## cubic ScN(1 1 0) slab, 9.5 Å film
revPBE results
ionization energy: 2.79 eV

## Hf5N5O2 (C2/m, No. 12)
PBE results
formation energy: -2.13 eV/atom

## In3GaTeSe3 (Cm, No. 8)
SevenNet-0+D3(BJ) (machine-learned potential) results
G_H: 10.98 GPa
E_Hill: 29.15 GPa

## GeBiSbTe4 (R3m, No. 160), two-dimensional (2D) nanosheet, 1 layer
rVV10 results
remark: doubtful
ionization energy: 4.70 eV

## TiMo2VTe8 (Pm, No. 6), two-dimensional (2D) nanosheet, 1 layer
PBE+D3(BJ) results
average nearest-neighbor distance ⟨d_NN⟩: 2.715 Å
height difference Δz between the highest and lowest atoms: 10.60 Å
length of lattice vector a: 3.400 Å
b-axis lattice constant: 6.439 Å

## Li (Cmcm, No. 63)
PBE results
length of lattice vector a: 3.045 Å
b-axis lattice constant: 5.302 Å
c-axis lattice parameter: 4.987 Å
ρ: 0.573 g cm⁻³
average nearest-neighbor distance ⟨d_NN⟩: 3.045 Å
average distance from Li to its 12 nearest neighbors: 3.053 Å
measured: Li (Im-3m): density = 0.53 g/cm³

## TaNbW2C4 (P3m1, No. 156), Bi_Nb center, 1 in 4
PBEsol results
ΔE_sub: 7.74 eV

## LaTaO4(0 1 0) slab (P2/c, No. 13), 5.7 Å film
r2SCAN results
electron affinity: 2.20 eV

## SnGe (F-43m)
PBEsol results
volume per atom: 29.9 A^3/atom

## InVO3(0 0 1) slab (Pnma, No. 62), 10.4 Å film
r2SCAN results
net spin moment: 0.30 μB/atom

## BaPbS2O6 (P21/m, No. 11)
SevenNet-l3i5 (machine-learned potential) results
G_H: 16.24 GPa
E_Hill: 41.97 GPa
frequency of the highest optical mode at Γ in the computed cell: 952.0 1/cm
enthalpy of mixing ΔH_mix from the Pnma end members PbSO3 and BaSO3: -5.818 meV per atom
ν_H: 0.292
longitudinal acoustic velocity (polycrystalline average): 3.307 km s⁻¹

## CoCu(11-20) slab (P-6m2, No. 187), 4.9 Å film
PBEsol results
average DOS within approximately ±0.2 eV of the Fermi level: 1.100 states/eV per atom
spin polarisation near the Fermi level: -69.97 %
maximum spin magnetic moment on a single atom: 1.791 Bohr magnetons

## β-Si3N4 (P63/m, No. 176)
PBE+D3 results
computed minimum direct band gap: 4.332 eV
measured: Si3N4 (Fd-3m): band gap = 4.85 eV (powder, soft X-ray emission and absorption)

## Cd2SSe (P3m1, No. 156)
HSE06@PBE results
computed minimum direct band gap: 1.554 eV

## W2NiAl5 (P4/mmm, No. 123), neutral V_Al center (next to 6 Al, 2 Ni and 4 W), 32-atom cell, from the pure elements
PBEsol results
E_form: 2.89 eV

## Si3GeCSn (P1, No. 1)
PBEsol results
remark: doubtful: the gap is so narrow that the bands may be inverted
harmonic average of the effective mass of holes over crystal directions: 0.242 m0

## LaB5C (P4mm, No. 99), Si_C center, 1 in 4
PBE results
remark: doubtful
ΔE_sub: 1.84 eV

## GeSiO4(0 1 0) slab (Cmmm, No. 65), 12.2 Å film
MACE-MPA-0 (machine-learned potential) results
γ_surf: 0.96 J m⁻²

## Nb2VN3(1 0 0) slab (Pmn21, No. 31), 5.8 Å film
PBE results
γ_surf: 2.77 J m⁻²

## Hf2S (P63/mmc, No. 194), neutral N_i center, 24-atom cell, Hf-rich
MACE-MPA-0 (machine-learned potential) results
E_form: -3.21 eV

## inverse Heusler Mn2RuSi (F-43m, No. 216), neutral V_Si center, 32-atom cell
PBEsol results
remark: doubtful
average outward relaxation of the first-neighbor shell around the defect: -0.025 Å
maximum host-atom displacement: 0.041 Å

## PdNiGeSi (Pmn21, No. 31)
SevenNet-0 (machine-learned potential) results
remark: doubtful: it relaxed to a cell whose proportions differ from the given one's by over 8%; without LO-TO splitting
highest-frequency Γ mode without LO–TO splitting: 370 1/cm

## Co2NiSi6(10-10) slab (P-3m1, No. 164), 9.8 Å film
PBEsol results
γ_surf: 2.13 J m⁻²

## Ta2Nb3CN4 (I4/mmm, No. 139)
PBEsol results
remark: without LO-TO splitting
highest-frequency Γ mode without LO–TO splitting: 705 1/cm

## RuPdSi4 (R-3m, No. 166), neutral Pd_Ru center, 24-atom cell, from the pure elements
PET-OMAD-S (machine-learned potential) results
E_form: 0.10 eV

## MoRuAl4 (Cmmm)
PBE results
lowest ω_opt(Γ) (< 0 if imaginary): -88.92 1/cm

## Al3PAs2 (Cc), neutral Al vacancy (site 2 of 3), 36-atom cell
PBE results
remark: doubtful: the moment doesn't fit the electron count, so bands are partly filled on this k-mesh
total spin moment per cell: 1.308 Bohr magnetons
maximum spin magnetic moment on a single atom: 0.116 Bohr magnetons

## 4H-SnS2
optB86b-vdW results
computed minimum direct band gap: 1.386 eV
measured: SnS2 (CdI2 type, P-3m1): smallest direct gap = 2.88 eV (single crystal, forbidden direct transitions, optical absorption)

## LiSc2Pt(1 1 0) slab (Fm-3m, No. 225), 9.2 Å film
PBEsol results
work function Φ: 3.79 eV

## AlInGa8Sb10 (Pm, No. 6)
PBEsol results
average distance from In to its 4 nearest neighbors: 2.775 Å
average distance from Al to its 4 nearest neighbors: 2.657 Å

## Nb2CN (P-3m1, No. 164)
PBEsol results
formation energy: -0.98 eV/atom

## CsTiCl3 (Pm-3m, No. 221)
PBEsol results
remark: not the ground state
computed band-gap energy: 0.00 eV